- KLaHf2Se6 (P4/mmm): DFT (PBEsol) cell volume per atom 27 Å3/atom
- cubic In6 Ir1 O8 Si2 (Fm-3m): SCAN calculated energy band gap 0.0 eV
- rhombohedral Cl4 Cu1 In1 (R-3m): MACE-MPA-0 (machine-learned potential) (remark: without LO-TO splitting) ω_max(Γ) 392 cm⁻¹
- Ta3WS8 (Imm2), +1.2% biaxial strain in the (010) plane: DFT-LDA (remark: doubtful) density of states N(E) averaged over approximately EF ± 0.4 eV 0.513 states/eV per atom
- trigonal Al2 O6 Sc1 Y1 (P-3m1): DFT (PBE) (remark: doubtful: it includes the strain energy of another functional's geometry) ΔHf -3.2 eV/atom
- Na5NiSC2 (P4/mmm): DFT-LDA magnetic moment per atom 0.1 μ_B/atom
- K2Li8NbVO10 (P1): DFT (PBEsol) mass per unit volume 3.120 g/cm^3, ⟨dNN⟩ 1.955 angstrom, lattice parameter along the a axis 5.634 angstrom, length of lattice vector b 5.857 angstrom, c lattice constant 8.199 angstrom, avg. NN distance at the V site (5 neighbors) 1.838 angstrom
- CaS2 (I4/mmm): DFT-LDA (remark: doubtful: it includes the strain energy of another functional's geometry) ΔHf -1.4 eV/atom
- rock-salt HfN (Fm-3m): optB86b-vdW compression modulus 283 GPa; vs experimental value: bulk modulus = 306 GPa (rock salt)
- cubic Cd3 Pb1 S4 (Pm-3m): PET-OMAD-S (machine-learned potential) lowest zone-centre optic mode frequency (negative when imaginary) 45.79 cm⁻¹
- tetragonal Al1 Cd1 In1 Te4 (I-4): PET-MAD-S 1.6 (machine-learned potential) lowest zone-centre optic mode frequency (negative when imaginary) 49.83 cm⁻¹
- zinc-blende GaP, uniaxial [110] strain of +2%, laterally clamped: GW (G₀W₀@PBE) calculated direct gap Eg,dir 2.496 eV; vs experimental value: unstrained GaP (zincblende, F-43m): smallest direct gap = 2.78 eV (300 K, at zone centre)
- Sc3InN4 (P21/m), +1.5% uniaxial strain along [100], other dimensions held: DFT (PBE) calculated energy band gap 0.9 eV
- KLaPdO3 (C2/m), -0.8% biaxial strain in the (010) plane: DFT (PBE) total energy per atom referenced to zero strain 1.108 meV atom⁻¹, average of the two in-plane principal stresses (tension taken as positive) -1.177 GPa
- tetragonal GeS2 (I-42d): vdW-DF-cx calculated energy band gap 1.8 eV; vs experimental value: GeS2 (phase not stated): band gap = 3.4 eV
- monoclinic Li2 O3 Te1 (Cc), +0.5% (100) biaxial strain: mBJ me* 1.32 m_e
- cubic Ge1 Hf1 (F-43m): WC calculated direct gap Eg,dir 0.150 eV
- alpha-GeSe, [001] axis strained uniaxially by -4.5%: MS2 me* 0.23 m_e
- tetragonal N2 Pb2 Zn1 (I4/mmm), P = 10 GPa: DFT (PBEsol) calculated energy band gap 0.0 eV
- monoclinic ordered Sn0.5Ge2.5N4 (Pm): PET-MAD-S 1.6 (machine-learned potential) θD^el 502.9 K
- NiAs-type TiSb (P63/mmc): DFT (PBEsol) cell volume per atom 21 Å3/atom; vs experimental value: volume = 22.91 Å³/atom (diffraction)
- rhombohedral As1 F6 K1 (R-3): PET-MAD-S 1.6 (machine-learned potential) cell volume per atom 14 Å3/atom; vs experimental value: volume = 14.17 Å³/atom (291 K, diffraction)
- cubic perovskite PbSnO3, P = 2.5 GPa: GW (G₀W₀@PBE) calculated energy band gap 2.9 eV; vs experimental value: PbSnO3 (Fd-3m) at ambient pressure: band gap = 2.8 eV (powder, UV-vis diffuse reflectance)
- tetragonal Co4 Ge7 Hf4 (I4/mmm), -0.5% (001) biaxial strain: DFT (r2SCAN) (remark: doubtful: the average over energy may be far from the value at the Fermi level itself, and can even change the other way) density of states N(E) averaged over approximately EF ± 0.4 eV 0.513 states/eV per atom